FrYSe2 (R-3m), +1.6% [11-20] uniaxial strain
functional: PET-MAD-S 1.6 (machine-learned potential)
volume per atom: 34.2 A^3/atom

NbGe2 (Fddd)
functional: PBEsol
lowest q = 0 optical phonon frequency ν_opt (minus sign if imaginary): 99.90 cm^-1
dimensionless electron–phonon coupling λel-ph: 0.573
300 K electron mean free path: 4.667 nm
measured: NbGe2 (P6222): electron–phonon coupling constant 0.51 (by McMillan's formula from the critical temperature, from the heat capacity, on a single crystal)

RuNiCu (P3m1)
functional: PBEsol
Debye temperature ΘD from the average sound velocity: 448.2 K

Rb2Li2GeO4 (C2/m)
functional: r2SCAN
ρ_calc: 4.787 g/cc
average nearest-neighbor distance ⟨dNN⟩: 2.076 Å
unit cell dimension a: 11.71 Å
b lattice parameter: 3.193 Å
c: 6.312 Å
∠(a, c) of the conventional cell: 109.0 deg